Calculations on Cs2BaCl4 [I4/mmm] with PET-OMat-S (machine-learned potential) yield a volume per atom of 46.1 A^3/atom.

Experimentally, SeOF2 (Pca21) at ambient pressure has a volume of 16.44 Å³/atom (diffraction). With PET-OMAD-S+D3(BJ) (machine-learned potential), we obtain for seleninyl fluoride [Pca2₁] (4 GPa) a volume per atom of 12.9 A^3/atom.

With SG4, we obtain for In₃Pd₂Au [P4/mmm] a volume per atom of 17.9 A^3/atom.

With HSE06 hybrid DFT, we obtain for Co₄CuTa [F4̄3m] an E_f of -0.02 eV/atom.

Calculations on Cs2TeI4 [I4/mmm] with r2SCAN meta-GGA yield a volume per atom of 54.0 A^3/atom.

Calculations on AlGa₃BSb₅ [Imm2] with vdW-DF-cx yield a volume per atom of 27.2 A^3/atom.

With DFT (PBEsol), we obtain for W₂TaN₃ [P4/mmm] a second-order elastic constant C33 of 770.8 GPa, a second-order elastic constant C44 of 173.1 GPa, a Voigt-Reuss-Hill Poisson ratio ν_VRH of 0.244, a polycrystalline longitudinal elastic wave velocity vl of 6.748 km/s, a vt (polycrystal) of 3.928 km/s and a Debye temperature (elastic) of 571.3 K.

With rSCAN, we obtain for NaRbTeBr₄Cl₂ [C2] an electron effective mass m* of 1.64 m_e.

Calculations on L12 CrNi3 [Pm-3m] (+1% uniaxial strain along [001]) with DFT (PBEsol) yield a D(E) averaged from about 0.2 eV below to about 0.2 eV above EF of 1.118 states/eV per atom, a mean Fermi velocity ⟨vF⟩ of 2.085 10⁵ m/s, a spin polarisation of the electronic states near the Fermi level of 79.41 %, a largest atomic spin magnetic moment of 2.021 Bohr magnetons, a strain energy of 0.719 meV/atom and a uniaxial stress σ (positive in tension) of 2.096 GPa.

With DFT (PBEsol), we obtain for AlIr₂TaCa [I4̄m2] an intrinsic resistivity at 300 K of 42.0 μΩ-cm.

With PET-OMAD-S (machine-learned potential), we obtain for Y₂PS [C2/m] a Γ-point frequency of the computational cell's topmost phonon branch of 324.5 cm-1.

In the lab, TaN (ε, hexagonal B35) shows a band gap of 0 eV (a metal, no gap). Calculations on tantalum nitride [I4₁md] with HSEsol yield a computed electronic band gap of 0.96 eV.